marcasite FeS2 (Pnnm), at 8 GPa by PET-OMAD-S (machine-learned potential) -> shear modulus (Hill average) 134.2 GPa, Young's modulus (Hill average) 325.0 GPa, Poisson's ratio (Hill average) 0.211, longitudinal speed of sound in a polycrystal 8.277 km/s, transverse speed of sound in a polycrystal 5.010 km/s, elastic Debye temperature 711.9 K [observed: FeS2 (Pa-3) at ambient pressure: transverse speed of sound = 5.01 km/s (from the shear modulus and density); FeS2 (phase not stated) at ambient pressure: Debye temperature = 637 K (calorimetric, low-temperature limit, near 0 K); FeS2 (pyrite, Pa-3) at ambient pressure: shear modulus = 132.5 GPa, Young's modulus = 286.8 GPa (298 K, average value), Poisson's ratio = 0.15, longitudinal speed of sound = 8.1 km/s (isotropic polycrystalline average)]
NiNbP2 (P63/mmc, No. 194) by SevenNet-l3i5 (machine-learned potential) -> shear modulus (Hill average) 91.45 GPa, Young's modulus (Hill average) 240.2 GPa, elastic constant C11 283.8 GPa, elastic constant C12 142.1 GPa, elastic constant C13 183.8 GPa, elastic constant C33 386.1 GPa
Cs2PbCl6 (P-3m1, No. 164) by DFT (PBEsol) -> shear modulus (Hill average) 4.65 GPa, Young's modulus (Hill average) 12.23 GPa, elastic constant C11 27.13 GPa, elastic constant C12 9.36 GPa, elastic constant C13 4.27 GPa
MgHgZn2Te4 (P-4m2) by SevenNet-l3i5 (machine-learned potential) -> shear modulus (Hill average) 15.51 GPa, Young's modulus (Hill average) 41.06 GPa, elastic constant C11 64.03 GPa, elastic constant C12 18.80 GPa, elastic constant C13 33.04 GPa, elastic constant C33 51.77 GPa
LaLu3Se4F4 (Imm2, No. 44) by SevenNet-0 (machine-learned potential) -> shear modulus (Hill average) 37.32 GPa, Young's modulus (Hill average) 98.25 GPa, Poisson's ratio (Hill average) 0.316, longitudinal speed of sound in a polycrystal 4.195 km/s, transverse speed of sound in a polycrystal 2.175 km/s, elastic Debye temperature 273.9 K
Ag2N2C2SO (Pm, No. 6) by MACE-MPA-0+D3(BJ) (machine-learned potential) (remark: doubtful: it relaxed to a cell whose proportions differ from the given one's by over 8%) -> shear modulus (Hill average) 5.34 GPa, Young's modulus (Hill average) 14.35 GPa, highest zone-centre vibration of the computed cell 2216 cm⁻¹, Poisson's ratio (Hill average) 0.343, longitudinal speed of sound in a polycrystal 2.406 km/s, transverse speed of sound in a polycrystal 1.175 km/s
InSbS3 (Cmc21, No. 36) by PET-OMat-S+D3(BJ) (machine-learned potential) (remark: doubtful: the cell is unstable against strain in DFT) -> shear modulus (Hill average) 12.97 GPa, Young's modulus (Hill average) 34.72 GPa, Poisson's ratio (Hill average) 0.338
Ga2AlBN4 (P-42m, No. 111) by PET-OMat-S (machine-learned potential) -> shear modulus (Hill average) 139.7 GPa, Young's modulus (Hill average) 342.8 GPa, elastic constant C11 348.4 GPa, elastic constant C12 139.1 GPa, elastic constant C13 148.6 GPa, elastic constant C33 316.0 GPa
MoPd3 (Pmm2, No. 25) by EAM (force field) -> shear modulus (Hill average) 32.74 GPa, Young's modulus (Hill average) 91.67 GPa, Poisson's ratio (Hill average) 0.400, longitudinal speed of sound in a polycrystal 4.216 km/s, transverse speed of sound in a polycrystal 1.721 km/s, elastic Debye temperature 232.2 K
NiIr7 (Fm-3m, No. 225) by PET-OMat-S (machine-learned potential) -> shear modulus (Hill average) 175.3 GPa, Young's modulus (Hill average) 442.3 GPa, elastic constant C11 490.5 GPa, elastic constant C12 218.7 GPa, elastic constant C44 207.8 GPa, Poisson's ratio (Hill average) 0.262
Ni6Zn2C (Fm-3m) by PET-OMat-S (machine-learned potential) -> shear modulus (Hill average) 76.87 GPa, Young's modulus (Hill average) 201.8 GPa, elastic constant C11 258.6 GPa, elastic constant C12 139.8 GPa, elastic constant C44 91.38 GPa, Poisson's ratio (Hill average) 0.312
Ca2VO3 (Immm, No. 71) by HISS -> shear modulus (Hill average) 93.03 GPa, Young's modulus (Hill average) 228.1 GPa, largest spin moment on one atom 2.461 μB, Poisson's ratio (Hill average) 0.226, longitudinal speed of sound in a polycrystal 8.076 km/s, transverse speed of sound in a polycrystal 4.807 km/s
Sc2YN3 (Cmcm, No. 63) by DFT (PBEsol) -> shear modulus (Hill average) 144.8 GPa, Young's modulus (Hill average) 347.4 GPa, Poisson's ratio (Hill average) 0.200, longitudinal speed of sound in a polycrystal 8.799 km/s, transverse speed of sound in a polycrystal 5.391 km/s, elastic Debye temperature 768.3 K
ZrSi2C3 (Imm2, No. 44) by DFT (PBEsol) -> shear modulus (Hill average) 58.26 GPa, Young's modulus (Hill average) 158.3 GPa, Poisson's ratio (Hill average) 0.358, longitudinal speed of sound in a polycrystal 7.920 km/s, transverse speed of sound in a polycrystal 3.719 km/s
CsCu2BiCl6 (R-3, No. 148) by DFT-LDA -> shear modulus (Hill average) 3.27 GPa, Young's modulus (Hill average) 9.34 GPa, elastic constant C11 27.89 GPa, elastic constant C12 17.16 GPa, elastic constant C13 19.19 GPa
Nb8Ga (Fmmm, No. 69) by SevenNet-l3i5 (machine-learned potential) -> shear modulus (Hill average) 14.57 GPa, Young's modulus (Hill average) 42.47 GPa, Poisson's ratio (Hill average) 0.457, longitudinal speed of sound in a polycrystal 4.719 km/s, transverse speed of sound in a polycrystal 1.327 km/s, elastic Debye temperature 171.6 K
Ag2CdGeTe4 (I-4, No. 82) by SevenNet-l3i5 (machine-learned potential) -> shear modulus (Hill average) 10.61 GPa, Young's modulus (Hill average) 28.86 GPa, elastic constant C11 43.71 GPa, elastic constant C12 29.40 GPa, elastic constant C13 30.11 GPa, elastic constant C33 41.62 GPa
Be2CdZn2S5 (R3m, No. 160) by SevenNet-l3i5 (machine-learned potential) -> shear modulus (Hill average) 30.38 GPa, Young's modulus (Hill average) 80.11 GPa, elastic constant C11 112.3 GPa, elastic constant C12 48.15 GPa, elastic constant C13 47.92 GPa, elastic constant C33 157.0 GPa
La2ZrN3 (P-3m1) by PET-OMAD-S (machine-learned potential) -> shear modulus (Hill average) 74.81 GPa, Young's modulus (Hill average) 192.3 GPa, elastic constant C11 231.4 GPa, elastic constant C12 100.2 GPa, elastic constant C13 97.23 GPa, elastic constant C33 297.8 GPa
CsZnScF6 (P312) by SevenNet-l3i5 (machine-learned potential) -> shear modulus (Hill average) 11.19 GPa, Young's modulus (Hill average) 29.69 GPa, elastic constant C11 59.92 GPa, elastic constant C12 31.76 GPa, elastic constant C13 16.15 GPa, elastic constant C33 31.05 GPa
Ba2IrAgC (P4/mmm, No. 123) by MACE-MPA-0 (machine-learned potential) -> shear modulus (Hill average) 22.83 GPa, Young's modulus (Hill average) 59.59 GPa, elastic constant C11 82.78 GPa, elastic constant C12 19.58 GPa, elastic constant C13 16.21 GPa, elastic constant C33 231.6 GPa
RbLiZnF6 (P312, No. 149) by PET-MAD-S 1.6 (machine-learned potential) -> shear modulus (Hill average) 11.75 GPa, Young's modulus (Hill average) 30.75 GPa, elastic constant C11 43.34 GPa, elastic constant C12 20.52 GPa, elastic constant C13 17.38 GPa, elastic constant C33 44.26 GPa
TiVSn2O8 (Immm) by PET-OMat-S+D3(BJ) (machine-learned potential) -> shear modulus (Hill average) 93.78 GPa, Young's modulus (Hill average) 243.6 GPa, highest zone-centre vibration of the computed cell 758.5 cm⁻¹, Poisson's ratio (Hill average) 0.299, longitudinal speed of sound in a polycrystal 7.607 km/s, transverse speed of sound in a polycrystal 4.074 km/s
SrPtGa2 (R-3m) by PET-OMat-S (machine-learned potential) -> shear modulus (Hill average) 25.83 GPa, Young's modulus (Hill average) 68.06 GPa, elastic constant C11 130.9 GPa, elastic constant C12 64.11 GPa, elastic constant C13 27.96 GPa, elastic constant C33 84.76 GPa